Simulation summary

Pd3Mo2 [Cmcm]
functional: PET-OMAD-S (machine-learned potential)
bulk modulus B_0: 239 GPa

SrTiO3 [R3m]
functional: LAK
remark: doubtful
electron effective mass: 0.65 m0
experimental value: SrTiO3 (Pm-3m): electron mass = 1.8 mₑ (roughly, a density-of-states mass, at light doping, below 9 K, from the electronic specific heat, on Nb-doped single crystals)

ZnCd2Te3 [I-4m2]
functional: PBE+D3(BJ)
V/N: 32.9 Å³/atom

CoFePd2 [Pmm2]
functional: GGA-PBE
mass per unit volume: 9.987 g cm⁻³
avg. NN distance r_NN: 2.627 angstrom
a: 2.699 angstrom
b: 4.350 angstrom
length of lattice vector c: 4.640 angstrom
mean distance d_avg of the 12 nearest atoms from the Pd site: 2.687 angstrom